First-principles data

At the r2SCAN+rVV10 level, MoSn2S6 in C2/m (uniaxial ε_[100] = +2%, ε⊥ = 0) shows a density of states within about 0.2 eV of the Fermi level of 0.243 states/eV per atom, a spin polarisation near the Fermi level of 35.68 % and a largest spin moment on one atom of 1.358 μB. According to PET-MAD-S 1.6 (machine-learned potential), Cu2O in Pn-3m (remark: without LO-TO splitting) has a highest zone-center phonon frequency of 661 cm-1. Measurements on it find a highest zone-centre phonon of 605 cm⁻¹ (cuprite, single crystal, infrared reflectance with Kramers-Kronig transformation). At the vdW-DF level, TaNbN2 in Pmma (uniaxial ε_[010] = +1%, ε⊥ = 0) shows a calculated band gap of 0.00 eV. At the DFT-PBEsol level, GeSi2P4 in P21/m (-1.2% biaxial strain parallel to (100)) shows a longest distance from P to its first shell of neighbours of 2.356 Å and a strain normal to the (100) plane of 1.386 %. According to EAM (force field), Fe2Pt3Ni3 in Pmmm has a shear modulus (Hill average) of 52.03 GPa and a Young's modulus (Hill average) of 143.3 GPa. According to PBE+D3(BJ), Nb2O3Se in P3m1 (-1.5% biaxial strain parallel to (0001)) has a density of states within about 0.2 eV of the Fermi level of 1.046 states/eV per atom, an energy relative to the unstrained cell of 8.806 meV/atom and a mean in-plane stress, positive in tension of -6.469 GPa. At the DFT-PBE level, delta2-MoN (uniaxially strained by +1.5% along [1-100]) shows a calculated band gap of 0.00 eV. When unstrained MoN (phase not stated) is measured, the band gap is 0 eV (a metal, no gap). At the r2SCAN+rVV10 level, brannerite-type CdV2O6 in C2/m (+3% biaxial strain parallel to (010)) shows a hole mass (harmonic mean over directions) of 1.291 m_e. According to DFT (LDA), TaWMoP3 in P3m1 (uniaxially strained by +3% along [0001]) has an energy relative to the unstrained cell of 14.29 meV/atom and a uniaxial stress, positive in tension of 10.62 GPa. At the DFT-PBE level, cubic PbTiO3 in Pm-3m (started as Pmmm) shows a calculated band gap of 1.70 eV. At the SevenNet-0 (machine-learned potential) level, CuPF4 in R-3m shows a formation energy of -1.32 eV/atom. At the DFT-PBE level, InBi in P4/nmm (+1% biaxial strain parallel to (001)) shows a lattice constant a of 5.020 Å, a lattice constant c of 4.947 Å, a density of 8.625 g/cm³, a mean distance to the nearest neighbour of 3.176 Å, a shortest distance from In to its first shell of neighbours of 3.176 Å and a longest distance from In to its first shell of neighbours of 3.913 Å. Experiment gives unstrained InBi (P4/nmm) a = 5.015, c = 4.78 Å.